First-principles data

r2SCAN meta-GGA predicts that Mn4GaSn (space group Cmmm, orthorhombic) has an average volume per atom of 12.6 Å³/atom. PET-OMAD-S+D3(BJ) (machine-learned potential) gives Cd2As3I (space group C2/c, monoclinic) (under biaxial strain of +2% in the (010) plane) an average volume per atom of 25.3 Å³/atom. In experiments on unstrained Cd2As3I (C2/c), the volume is 26.35 Å³/atom (diffraction). r2SCAN meta-GGA gives Ni2AgCu2Al5 (space group C2/m, monoclinic) (under biaxial strain of +2.4% in the (010) plane) an average volume per atom of 14.4 Å³/atom. DFT (PBEsol) predicts that Hg2STe (space group Pmc21) has an average volume per atom of 29.7 Å³/atom.